Simulation summary

Al4Ga3BN8 (Pm, #6)
functional: PET-OMat-S (machine-learned potential)
cell volume per atom: 10 Å3/atom

ordered Ge0.5Si0.5O2 (Pnc2, #30)
functional: AM05
cell volume per atom: 8 Å3/atom

Cs2Pt3S2Se2 (Fmm2), +2% biaxial strain in the (001) plane
functional: DFT-PBE
cell volume per atom: 31 Å3/atom

Cu4PtNi2Al (R-3m, #166)
functional: DFT-PBEsol
cell volume per atom: 12 Å3/atom

AgLi3Se2 (Cmme)
functional: DFT-PBEsol
cell volume per atom: 25 Å3/atom

TiRuIrAl (P4mm, #99)
functional: DFT-PBEsol
cell volume per atom: 14 Å3/atom

hcp Sc, at 1.5 GPa
functional: revPBE
cell volume per atom: 25 Å3/atom
experiment: Sc (P63/mmc) at ambient pressure: volume = 25.00 Å³/atom (diffraction)

Dy11Ni4In9 (Cmmm)
functional: DFT-PBE
cell volume per atom: 24 Å3/atom

ordered WS0.5Se1.5 (Pmn21, #31), ε_biax = -1.5% in the (001) plane
functional: MACE-MPA-0+D3(BJ) (machine-learned potential)
cell volume per atom: 20 Å3/atom

ordered Hf0.5Zr0.5 (R-3m, #166), at 3 GPa
functional: DFT-PBEsol
cell volume per atom: 21 Å3/atom

WMoS2Se2 (P-6m2, #187)
functional: DFT (LDA)
cell volume per atom: 18 Å3/atom

TiAs (Fm-3m, #225), ε_biax = -3% in the (001) plane
functional: DFT (r2SCAN)
cell volume per atom: 16 Å3/atom

sinoite (Si2N2O), ε_biax = -3.6% in the (010) plane
functional: PET-OMAD-S+D3(BJ) (machine-learned potential)
cell volume per atom: 11 Å3/atom
experiment: unstrained Si2N2O (Cmc21): volume = 11.70 Å³/atom (diffraction)

GaAlPSb (Pm)
functional: PET-OMat-S (machine-learned potential)
cell volume per atom: 25 Å3/atom

zinc-blende GaP (F-43m)
functional: AM05
cell volume per atom: 20 Å3/atom
experiment: volume = 20.24 Å³/atom (diffraction)

SnSi3O8 (C2/m), +0.5% biaxial strain in the (100) plane
functional: rigid-ion Morse (force field)
cell volume per atom: 9 Å3/atom